Simulation summary

LaYSn2 intermetallic [Pm] | vdW-DF3-opt1 | volume per atom: 29.0 Å³/atom
Ca4BiTe2I [I4/mmm] | PET-MAD-S 1.6 (machine-learned potential) | volume per atom: 33.5 Å³/atom
Al [R-3m] | LDA | volume per atom: 15.9 Å³/atom; vs lab value: Al (Fm-3m): volume 16.41 Å³/atom (diffraction)
Ti8Si2C3N [Cm] | r²SCAN | volume per atom: 12.5 Å³/atom